{"formula": "monoclinic Ag4Cu5O10", "sg": "C2/m, #12", "xc": "r2SCAN", "remark": "the magnetic order is undecided", "magnetization M [Bohr magnetons per atom]": 0.10}
{"formula": "V2SiO4", "sg": "Fddd", "xc": "HSE06", "calculated bandgap energy [eV]": 3.09}
{"formula": "rhombohedral MgV3Si2O8", "sg": "R-3m, #166", "xc": "r²SCAN+U", "ρ [g/cm3]": 4.35, "signed distance to the hull of all other phases (positive above) [meV atom⁻¹]": 18}
{"formula": "monoclinic Bi2MnHfS6", "sg": "P21/c, #14", "xc": "r²SCAN+rVV10", "highest magnetic moment on any atom [μB]": 4.30, "spontaneous magnetization [T]": 0.00, "energy of the lowest non-ferromagnetic order relative to the ferromagnetic state [meV per magnetic atom]": -9}
{"formula": "orthorhombic Fe2MoO6", "sg": "C222, #21", "xc": "r²SCAN+U", "G-modulus [GPa]": 67, "elastic modulus [GPa]": 171}
{"formula": "orthorhombic Mn2SBr2", "sg": "Cmcm, #63", "xc": "r²SCAN+rVV10", "highest magnetic moment on any atom [μB]": 4.13, "spontaneous magnetization [T]": 0.00, "energy of the lowest non-ferromagnetic order relative to the ferromagnetic state [meV per magnetic atom]": -219.9}
{"formula": "orthorhombic BiSb (bismuth antimonide)", "sg": "Pnma, #62", "case": "(1 0 0) slab", "xc": "r²SCAN+D4", "E_surf [J/m²]": 0.22}
{"formula": "cubic Be4N2Se", "sg": "Fd-3m, #227", "xc": "r2SCAN", "G-modulus [GPa]": 137, "elastic modulus [GPa]": 321}
{"formula": "TaMnRu2", "sg": "Fm-3m", "xc": "r2SCAN", "ρ [g/cm3]": 12.32, "signed distance to the hull of all other phases (positive above) [meV atom⁻¹]": -44, "cohesive energy per atom [eV atom⁻¹]": 6.32, "density of states at the Fermi energy [per eV per atom]": 0.81}
{"formula": "tetragonal Ti4Te5", "sg": "I4/mmm, #139", "xc": "r²SCAN+rVV10", "remark": "the magnetic order is undecided", "highest magnetic moment on any atom [μB]": 0.07, "spontaneous magnetization [T]": 0.00, "unsigned degree of spin polarisation at EF [%]": 0.00, "energy of the lowest non-ferromagnetic order relative to the ferromagnetic state [meV per magnetic atom]": 0.0}
{"formula": "LiSr4CuNi2N4", "sg": "Cmmm", "xc": "r2SCAN", "ρ [g/cm3]": 4.75}
{"formula": "triclinic NbO(SeO3)F", "sg": "P1, #1", "xc": "r²SCAN+rVV10", "magnetization M [Bohr magnetons per atom]": 0.00}
{"formula": "rutile-type palladium difluoride", "sg": "P42/mnm, #136", "lab value": "volume 13.87 Å³/atom (diffraction)", "xc": "r2SCAN", "average volume per atom [Å3/atom]": 14.0}
{"formula": "tetragonal Rb2ZnCr2Se4", "sg": "P42/nnm, #134", "xc": "r²SCAN+rVV10", "magnetization M [Bohr magnetons per atom]": 0.89}
{"formula": "monoclinic LaYCo2C2", "sg": "Cm, #8", "xc": "r2SCAN", "average volume per atom [Å3/atom]": 16.7}
{"formula": "rhombohedral Pd7Pt6Cu19", "sg": "R-3m, #166", "xc": "r2SCAN", "ρ [g/cm3]": 12.33, "signed distance to the hull of all other phases (positive above) [meV atom⁻¹]": 32, "cohesive energy per atom [eV atom⁻¹]": 4.39, "density of states at the Fermi energy [per eV per atom]": 0.46}
{"formula": "rhombohedral Ni2Fe10O15(SeO3)2", "sg": "R32, #155", "xc": "r²SCAN+U+rVV10", "B0 [GPa]": 94}
{"formula": "orthorhombic YMn2Co", "sg": "Cmcm, #63", "xc": "r2SCAN", "formation energy from the elements [eV atom⁻¹]": -0.05}
{"formula": "cubic Ta3W", "sg": "Pm-3n, #223", "case": "(1 1 0) slab", "xc": "r2SCAN", "E_surf [J/m²]": 2.81}
{"formula": "orthorhombic WBO4", "sg": "Amm2, #38", "xc": "r²SCAN+U", "G-modulus [GPa]": 120, "elastic modulus [GPa]": 297}
{"formula": "Co3Fe7SbO16", "sg": "P63mc", "xc": "r²SCAN+U", "magnetization M [Bohr magnetons per atom]": 0.96}
{"formula": "NaTiHg", "sg": "Pmmn", "xc": "r2SCAN", "magnetization M [Bohr magnetons per atom]": 0.04}
{"formula": "monoclinic Cu3HfO5", "sg": "P21, #4", "xc": "r2SCAN", "highest magnetic moment on any atom [μB]": 0.59, "spontaneous magnetization [T]": 0.00, "energy of the lowest non-ferromagnetic order relative to the ferromagnetic state [meV per magnetic atom]": -57}
{"formula": "rhombohedral IrAg", "sg": "R-3m, #166", "xc": "r2SCAN", "average volume per atom [Å3/atom]": 15.5}